Computed values

sodium silver neptunium telluride (Na3AgNp2Te6) (space group C2/m) by r2SCAN+rVV10 → V/N 30.8 Å3/atom
C14H22O2 (space group P21) by r2SCAN+rVV10 → ΔE_f -0.23 eV per atom
GeO3Pb (space group R-3) by r2SCAN → V/N 17.1 Å3/atom; vs observed: volume 17.08 Å³/atom (293 K, diffraction)
platinum gallium sulfide (PtGaS) (space group P2_1) by r2SCAN shifted to the HSE06 gap → principal index of refraction at λ = 589 nm with vibration direction 16° from c 3.29, n(589 nm) at 41° from the a axis 4.11, refractive index at 589 nm for light polarized along b 4.32
sodium strontium bromide (Na2Sr3Br8) (space group C2/m) by r2SCAN+rVV10 shifted to the HSE06 gap → refractive index in the long-wavelength limit 1.69, clamped-ion dielectric permittivity ε(∞) 2.86, refractive index at 589 nm 1.72, Δn(λ → ∞) 0.012, Δn(589 nm) 0.013, reciprocal dispersive power 35
ClCuF3Rb2 (space group Aea2) by r2SCAN → ΔE_f -2.30 eV per atom
SmBr2F (space group R3m) by r2SCAN+rVV10 shifted to the HSE06 gap → refractive index for 589 nm light polarised normal to the c axis 1.95, index of refraction for c-polarized light (589 nm) 1.94
BaGe2P2 (space group P42mc) by r2SCAN → m_e* 0.35 mₑ